Computed values

At the DFT-PBEsol level, AgCu2AuSn2 (I4mm) shows a formation energy of -0.05 eV/atom.
At the DFT-PBEsol level, Al₆Co₂Pt (P4/mmm, #123) (pressure: 4 GPa) shows a DOS within ~0.2 eV of E_F of 0.498 states/eV per atom.
According to MEAM (force field), MnFe3 (P4/mmm) (+3% biaxial strain in the (100) plane) has a strain energy of 13.76 meV/atom and a mean biaxial stress (tension positive) of 6.120 GPa.
According to DFT-PBE, RuCoGeSi (P4mm, #99) has a density ρ of 8.246 g/cm³, an average nearest-neighbor distance ⟨d_NN⟩ of 2.388 Å, a cell parameter a of 3.152 Å, a c of 5.285 Å and a ⟨d⟩ from the Ru site to its 10 NNs of 2.675 Å.
At the DFT (LDA) level, Hf₂N₂S (P6₃/mmc, #194) (remark: doubtful: it includes the strain energy of another functional's geometry) shows a formation energy of -2.12 eV/atom.
According to GW (G₀W₀@PBE), tetragonal ZrOS (P4/nmm, #129) (+1.5% (001) biaxial strain) has a computed band gap E_g of 1.76 eV.
At the DFT (LDA) level, Zn4Ta2O9 (P-3c1) (+2% biaxial strain in the (10-10) plane) shows a mean atomic volume of 10.8 Å³ per atom.
According to PBE+U, CoFeP₂O₈ (P2₁/m, #11) has a net spin moment of 0.08 μB/atom.
At the DFT-PBE level, MnFeCo2Ni4 (Pmm2) (+2% uniaxial strain along [100]) shows a DOS within ~0.2 eV of E_F of 0.937 states/eV per atom, a spin polarization ratio near the Fermi energy of -33.66 %, a largest atomic spin magnetic moment of 3.090 Bohr magnetons, a strain energy of 1.813 meV/atom and a uniaxial normal stress (compression negative) of 3.005 GPa.
According to DFT-PBE, WHfO₅ (Pmn2₁, #31) (uniaxially strained by -1.2% along [100]) has a computed smallest direct gap of 0.987 eV.
At the DFT-PBEsol level, a sheet of RuOCl2 (-1% biaxial strain in its plane) shows a DOS within ~0.2 eV of E_F of 0.240 states/eV per atom.
According to PW91, Zr₂HfO₆ (C2, #5) (uniaxially strained by -3% along [001]) (remark: doubtful) has a harmonic mean of the directional hole effective masses of 1.867 mₑ.
According to DFT-PBE, RhLiO₂ (Fd-3m, #227) has a density ρ of 5.994 g/cm³, an average nearest-neighbor distance ⟨d_NN⟩ of 2.110 Å, a cell parameter a of 8.567 Å and a ⟨d⟩ from the Rh site to its 6 NNs of 2.077 Å.
According to DFT-PBEsol, PdRb₂C₂ (P-3m1, #164) has a bulk elastic modulus of 35 GPa.
According to DFT (LDA), Al₃As₂Sb (P3m1, #156) has a harmonic mean of the directional hole effective masses of 0.279 mₑ.
According to DFT-PBEsol, Zr3Si3N8 (C2) has a mean atomic volume of 11.8 Å³ per atom.
At the PET-OMat-S (machine-learned potential) level, Ni3Cd3AlAs (Pmm2) (at 7.5 GPa) shows a mean atomic volume of 15.0 Å³ per atom.
According to SevenNet-0 (machine-learned potential), ordered Cd₀.₅Zn₀.₅O (P-4m2, #115) (pressure: 4 GPa) has a mean atomic volume of 14.1 Å³ per atom.
At the DFT-PBEsol level, AuCuI2 (R3m) (remark: doubtful) shows a c of 21.75 Å.
According to DFT (r2SCAN), InCu₂ScO₄ (C2/m, #12) (+1% (010) biaxial strain) has a mean atomic volume of 13.5 Å³ per atom.
According to DFT (r2SCAN), NbTaO₅ (Pmc2₁, #26) (+3% (010) biaxial strain) has a computed band gap E_g of 3.02 eV.
According to DFT-PBEsol, NiPt (P4/nmm, #129) (remark: doubtful: it includes the strain energy of another functional's geometry) has a formation energy of -0.01 eV/atom. When NiPt (P4/mmm) is measured, the formation enthalpy is -19 kJ/mol (298 K, calorimetry).
According to DFT-PBE, SrPb₂Cl₆ (I4/mmm, #139) (remark: without LO-TO splitting) has a top zone-centre optical mode of 250 cm^-1.
According to DFT (r2SCAN), M'-TaYO₄ (P2/c, #13) (remark: doubtful: it includes the strain energy of another functional's geometry) has a formation energy of -3.57 eV/atom. Measurements on TaYO4 (P2/c) find a formation enthalpy of -2067 kJ/mol (M' monoclinic, powder, 298 K, oxide melt solution calorimetry with literature oxide enthalpies).
At the DFT-PBEsol level, NaCO₂ (P2₁/c, #14) (uniaxially strained by +1% along [010]) (remark: doubtful) shows a harmonic mean of the directional hole effective masses of 5.646 mₑ.
At the GW (G₀W₀@PBE) level, zinc-blende AlSb shows a computed smallest direct gap of 1.939 eV. In experiments on it, the smallest direct gap is 2.3 eV (zincblende, 0 K, at zone centre).
According to DFT (LDA), ScGaAl2N4 (Cm) has a m_e* of 0.31 mₑ.
According to DFT-PBEsol, CoPtW₆ (Pm-3, #200) has a mean atomic volume of 15.0 Å³ per atom.
At the PBE+D3 level, GeSiS4 (I-4) (+3% uniaxial strain along [001], other dimensions held) shows a computed band gap E_g of 2.18 eV.
At the LDA (VWN) level, MnVHf (Imma, #74) shows a computed band gap E_g of 0.00 eV.
According to DFT-PBEsol, Cu₇InO₄ (C2/m, #12) has a shear modulus (VRH average) of 7.10 GPa, a VRH-averaged elastic modulus E of 20.76 GPa, a Voigt-Reuss-Hill Poisson ratio ν_VRH of 0.462, a longitudinal sound speed in the polycrystalline material of 4.001 km/s and a transverse elastic wave velocity in the polycrystal of 1.069 km/s.
At the PBE+D3(BJ) level, WMoSe3Te (P3m1) (-2.25% uniaxial strain along [1-100]) shows a lowest optical phonon frequency at Γ (imaginary shown as negative) of 29.41 cm^-1.